Simulation summary

InCuHfSe3 [Cmcm, No. 63] / r²SCAN (remark: without LO-TO splitting) / highest phonon wavenumber at q = 0 (without LO–TO splitting): 213 cm^-1
SO2 [P212121], +4.5% shear strain between [001] and [010] / r²SCAN+D3(BJ) (remark: without LO-TO splitting) / highest phonon wavenumber at q = 0 (without LO–TO splitting): 1334 cm^-1 [measured: unstrained SO2 (Aea2): highest zone-centre phonon 1322 cm⁻¹ (infrared absorption)]
AgCuTl2S4 [I-42m, No. 121], +1.2% biaxial strain in the (001) plane / PBEsol (remark: without LO-TO splitting) / highest phonon wavenumber at q = 0 (without LO–TO splitting): 287 cm^-1
AlB2N3 [P6_3mc, No. 186], at 12 GPa / r²SCAN (remark: without LO-TO splitting) / highest phonon wavenumber at q = 0 (without LO–TO splitting): 1297 cm^-1